DFT (PBEsol) predicts that rock salt AlN with Zn on 8.33% of the cation sites and Ta on 4.17% of the cation sites (stress-free, one quasi-random Al42Zn4Ta2N48 cell) (remark: not checked against measurements) has a unit-cell dimension a of 4.095 Å.
r2SCAN meta-GGA predicts that stage-1 C6Li has a length of lattice vector a of 4.305 Å and a unit-cell edge length c of 3.682 Å. Measurements on C6Li (P6/mmm) find a = 4.32, c = 3.7 Å (in situ neutron powder diffraction).
DFT-LDA gives anatase TiO2 co-doped with 1 Ca substituting for Ti and 2 interstitial H per 8 formula units (most stable configuration found, fully relaxed cell, P1 symmetry, ideal anatase axes with a ≤ b) (remark: not checked against measurements) a length of lattice vector a of 3.679 Å, a b-axis lattice constant of 3.756 Å, a cell parameter along the c axis of 10.174 Å, a cell volume divided by the number of formula units of 35.15 Å3 and a maximum lattice angle deviation from 90° of 0.6 deg.
DFT (PBEsol) predicts that AlN in the flat-layer P6_3/mmc-type hexagonal structure (planarity imposed), 33.3% of cation sites occupied by In (wz (0001) in-plane lattice, ε∥ = -1%, 1 SQS, Al32In16N48) (remark: not checked against measurements) has a unit-cell dimension a of 3.214 Å and a unit-cell edge c of 5.057 Å.
r2SCAN+rVV10 predicts that SrTiO3 with the perovskite structure ((110) film clamped to the lattice of SrNbO3, space group Cc, pseudocubic axes a ≤ b) (remark: not checked against measurements) has a length of lattice vector a of 3.929 Å, a b-axis lattice constant of 3.929 Å, a cell parameter along the c axis of 4.019 Å, a cell volume divided by the number of formula units of 61.97 Å3, a ⟨B–X–B⟩ angle (B = octahedral cation, X = bridging anion) of 169.9 deg and a maximum lattice angle deviation from 90° of 2.7 deg.
r2SCAN meta-GGA predicts that NiPZr4 (space group P4/mcc) has a length of lattice vector a of 6.453 Å and a unit-cell edge length c of 5.346 Å.
DFT (PBEsol) gives AlN, layered hexagonal, buckling suppressed by constraint, cation-site dopants Ca (8.33%) and Ti (8.33%) (cell and ions relaxed to zero stress, single Al40Ca4Ti4N48 SQS cell) (remark: not checked against measurements) a unit-cell dimension a of 3.371 Å and a unit-cell edge c of 4.223 Å.
DFT-LDA predicts that polar orthorhombic (Pca21) Hf0.5Zr0.5O2 with La on 6.25% of the cation sites, Y on 6.25% of the cation sites and compensating vacancies on 3.12% of the O sites (stress-free, one quasi-random Hf14Zr14La2Y2O62 cell) (remark: not checked against measurements) has a unit-cell dimension a of 5.212 Å, a b lattice parameter of 5.052 Å and a unit-cell edge c of 5.100 Å.